Simulation summary

Compound; Symmetry; System; experiment; Method; Remark; Result
RbBe₂BO₃F₂; R32; -; size of the birefringence 0.078 (at 400 nm); DFT (r2SCAN); -; "electronic dielectric constant 2.16; ε_ionic 2.67; refractive index n 1.47; birefringence magnitude 0.071; reflectance in the transparent region below the gap 0.036; electronic polarizability 7.49 Å³ per formula unit"
strontium calcium zinc nitride SrCaZnN₂; I4mm; p-type conduction; -; r²SCAN with spin–orbit coupling; The undoped crystal's own electrons and holes change the coefficient by 10 μV/K or more up to 10¹⁸ per cm³ at 900 K, and the second set's often at heavier doping and lower temperature too. Those values hang on the gap, and on giving electrons and holes the same relaxation time. r2SCAN usually makes a gap too narrow. HSE06 gives these bands a gap of 1.68 eV; "thermopower at 900 K for a doping level of 1e+18 cm⁻³ 580 μV K⁻¹; thermopower at 900 K for a doping level of 1e+19 cm⁻³ 543 μV K⁻¹; thermopower at 900 K for a doping level of 1e+20 cm⁻³ 347 μV K⁻¹; thermopower at 900 K for a doping level of 1e+21 cm⁻³ 156 μV K⁻¹"
lead tungsten oxide Pb₂WO₅; C2/m; p-type conduction; -; r²SCAN with spin–orbit coupling; -; "thermopower at 600 K for a doping level of 1e+18 cm⁻³ 698 μV K⁻¹; thermopower at 600 K for a doping level of 1e+19 cm⁻³ 499 μV K⁻¹; thermopower at 600 K for a doping level of 1e+20 cm⁻³ 301 μV K⁻¹; thermopower at 600 K for a doping level of 1e+21 cm⁻³ 103 μV K⁻¹"
silver manganese oxide AgMnO₂; C2/m; -; -; r²SCAN+U; without LO-TO splitting; ω_max(Γ) 635 cm^-1